DFT results

PBEsol run on Co1 Ir1 Pt1 Ru1 Si8 in Pmm2 finished: DOS near EF (about ±0.4 eV) = 0.321 states/eV per atom
PW91 run on Al1 In1 P1 Sb1 in P3m1, (10-10) plane strained biaxially by +1% finished: DOS near EF (about ±0.2 eV) = 0.075 states/eV per atom, E_strained − E_unstrained = 1.905 meV per atom, mean in-plane stress σ∥ (positive = tensile) = 0.995 GPa
PBEsol run on Ca4P2O in I4/mmm finished: Voigt–Reuss–Hill shear modulus = 46.88 GPa, VRH-averaged elastic modulus E = 113.9 GPa, stiffness matrix element C11 = 148.9 GPa, stiffness matrix element C12 = 21.61 GPa, stiffness matrix element C13 = 31.92 GPa
r2SCAN run on GeSiO4 in P321, at 9 GPa finished: volume change = -14.07 %
LDA (VWN) run on ScNaSn in F-43m finished: DOS near EF (about ±0.2 eV) = 0.260 states/eV per atom, average electron speed at the Fermi level = 4.048 10⁵ m/s
RPBE run on CrTiHfN3 (chromium titanium hafnium nitride) in P3m1 finished: net magnetic moment μ = 0.34 Bohr magnetons per atom
PBE run on lithium carbonate in P63/mcm (remark: without LO-TO splitting) finished: ω_max(Γ) = 1379 cm⁻¹ [experiment: Li2CO3 (C2/c): highest zone-centre phonon 1468 cm⁻¹ (powder, ATR infrared spectroscopy)]
CHGNet 0.3.0 (machine-learned potential) run on zinc rhodium oxide in Fd-3m, (001) plane strained biaxially by +1% finished: average volume per atom = 11.6 Å3/atom [experiment: unstrained ZnRh2O4 (Fd-3m): volume 11.12 Å³/atom (diffraction)]
PBE run on ordered Sc0.5Al0.5N in Pna21 finished: average volume per atom = 12.4 Å3/atom
optB88-vdW run on PbZnSe2 (lead zinc selenide) in P-6m2 finished: formation energy = -0.43 eV/atom
r2SCAN+D3(BJ) run on fluorite-type LuH2 in Fm-3m finished: DOS near EF (about ±0.2 eV) = 0.180 states/eV per atom, average electron speed at the Fermi level = 7.699 10⁵ m/s
PET-OMat-S (machine-learned potential) run on Al3 As2 P1 in Cmc21 (remark: without LO-TO splitting) finished: ω_max(Γ) = 415 cm⁻¹
MACE-MPA-0 (machine-learned potential) run on Hf3Sn3N8 in R-3m (remark: without LO-TO splitting) finished: ω_max(Γ) = 673 cm⁻¹
PBEsol run on PbNbO3 in Pm-3m finished: formation energy = -2.05 eV/atom
GFN1-xTB (tight binding) run on ordered Si0.5Sn0.5 in Fm-3m finished: ΔE (vs. R-3m phase) = -90.70 meV per atom
PBEsol+D3(BJ) run on Li-Ag-Sn compound Li2AgSn in F-43m, under 5 GPa finished: average volume per atom = 15.1 Å3/atom [experiment: Li2AgSn (F-43m) at ambient pressure: volume 17.58 Å³/atom (diffraction)]
GFN1-xTB (tight binding) run on Ge1 Si2 in C2/m, (001) plane strained biaxially by -4.5% finished: average volume per atom = 21.3 Å3/atom
PET-MAD-S 1.6 (machine-learned potential) run on SrCaMoWO8 in I-4, +3% biaxial strain in the (001) plane, other dimensions held finished: E_strained − E_unstrained = 13.94 meV per atom, mean in-plane stress σ∥ (positive = tensile) = 4.912 GPa
PBEsol run on ordered CdS0.5Se0.5 in P1 finished: average volume per atom = 26.5 Å3/atom
LDA run on MoReTe4 (molybdenum rhenium telluride) in Cm finished: DOS near EF (about ±0.2 eV) = 0.416 states/eV per atom
HSE06@PBE run on ordered InTe0.75S0.25 in Cmmm, (001) plane strained biaxially by +1.6% finished: calculated bandgap energy = 0.61 eV
PBE run on VSSe in P63mc, on the lattice of SnSSe finished: DOS near EF (about ±0.2 eV) = 1.265 states/eV per atom, spin polarisation in the vicinity of the Fermi level = 86.60 %, max. atomic spin moment ms = 1.336 Bohr magnetons
PBE run on strontium titanate in R3m finished: lowest Γ-point phonon frequency excluding acoustic modes (imaginary reported as negative) = 120.2 cm⁻¹
PBEsol run on hafnium silicate in I41/amd, +1.2% uniaxial strain parallel to [100] finished: harmonic mean of the directional hole effective masses = 2.224 mₑ